{"compound": "IrAu8", "space_group": "I4/mmm", "system": "(110) surface, 12.2 Å film", "method": "DFT (PBEsol)", "specific surface energy [J m-2]": 1.22}
{"compound": "HfTi₅N₄", "space_group": "P1̄, No. 2", "system": "neutral nitrogen vacancy defect (Vac(N)) (next to 1 Hf and 5 Ti), 30-atom cell, from the pure elements", "method": "r2SCAN meta-GGA", "formation energy [eV]": 4.28}
{"compound": "BaCaCdPAs", "space_group": "Cmc2₁, No. 36", "method": "DFT (PBEsol)", "lowest Γ-point phonon frequency excluding acoustic modes (imaginary reported as negative) [1/cm]": 59.88}
{"compound": "CaIrGaSn", "space_group": "Cmc2₁, No. 36", "method": "r2SCAN meta-GGA", "unit-cell edge length a [Å]": 4.276, "length of lattice vector b [Å]": 10.60, "c lattice constant [Å]": 7.284}
{"compound": "LiYF4", "space_group": "I41/a", "system": "(001) surface, 8.0 Å film", "method": "r2SCAN meta-GGA", "electron affinity (EA) [eV]": 1.37}
{"compound": "YScN₂", "space_group": "C2/m, No. 12", "system": "neutral yttrium on the scandium site (Y(Sc)) (site 2 of 2), 32-atom cell", "method": "r2SCAN meta-GGA", "mean radial displacement of the defect's first coordination shell (positive outward) [Å]": 0.067, "largest displacement magnitude among host-lattice atoms [Å]": 0.079}
{"compound": "KNaAl₂Si₂", "space_group": "P4mm, No. 99", "system": "neutral aluminum vacancy defect (Vac(Al)), 48-atom cell, from the pure elements", "method": "r2SCAN meta-GGA", "formation energy [eV]": 1.91}
{"compound": "chalcopyrite ZnSnP2", "space_group": "I-42d", "system": "Mg substituting for Sn, 1 in 10", "method": "r2SCAN meta-GGA", "remark": "doubtful: the moment doesn't fit the electron count, so bands are partly filled on this k-mesh", "net magnetic moment of the simulation cell (spin only) [Bohr magnetons]": 0.853, "largest atomic spin magnetic moment [Bohr magnetons]": 0.052}
{"compound": "YAgOSe", "space_group": "R3̄m, No. 166", "system": "(112̄0) facet, 9.9 Å film", "method": "HSE06 hybrid DFT", "electron affinity (EA) [eV]": 3.67}
{"compound": "rock-salt BaTe", "space_group": "Fm-3m", "method": "r2SCAN+rVV10", "V/N [A^3/atom]": 43.2, "measured": "volume = 42.62 Å³/atom (diffraction)"}
{"compound": "RuSi₄P₄", "space_group": "P1, No. 1", "system": "antimony replacing phosphorus (Sb(P)) (site 2 of 4), 1 in 16", "method": "AK13", "calculated largest gap near EF [eV]": 1.795, "calculated gap between the highest occupied and lowest unoccupied levels [eV]": 1.795, "measured": "undoped RuSi4P4 (P1): band gap = 1.9 eV (powder, diffuse reflectance)"}
{"compound": "TiTa₆Nb₂", "space_group": "P3̄m1, No. 164", "system": "(0001) facet, 17.0 Å film", "method": "DFT (PBEsol)", "specific surface energy [J m-2]": 2.84}
{"compound": "Y2Pt4InGa3", "space_group": "P-4m2", "method": "HSE06 hybrid DFT", "mean density of states in a window of roughly ±0.4 eV centred on EF [states/eV per atom]": 0.396}
{"compound": "K₂Pd₃Te₄", "space_group": "Fmmm, No. 69", "system": "(001) facet, 13.5 Å film", "method": "PET-MAD-S 1.6 (machine-learned potential)", "specific surface energy [J m-2]": 0.07}
{"compound": "HfVS₄", "space_group": "P3̄m1, No. 164", "system": "gallium replacing vanadium (Ga(V)), 1 in 6", "method": "r2SCAN+D3(BJ)", "unit-cell edge length a [Å]": 3.519, "c lattice constant [Å]": 22.93, "doped-site bond distance d_avg, averaged over the 6 nearest neighbours [Å]": 2.729, "atomic volume change ΔΩ/Ω0 [%]": 3.331}
{"compound": "Pt₆Ge₃Si", "space_group": "Amm2, No. 38", "method": "DFT (PBEsol)", "V/N [A^3/atom]": 15.7}